GaTi3N (P4/mbm, no. 127)
functional: DFT (PBEsol)
atomic volume: 13 Å^3/atom

BiInAuAgSn (P3m1, no. 156)
functional: r²SCAN+D3(BJ)-ATM
atomic volume: 28 Å^3/atom

Sc2BaAs2 (I4/mmm, no. 139)
functional: PET-OMat-S (machine-learned potential)
atomic volume: 27 Å^3/atom

SnPd (P63/mmc, no. 194)
functional: r²SCAN+rVV10
atomic volume: 20 Å^3/atom
measured: SnPd (Pnma): volume 18.74 Å³/atom (diffraction)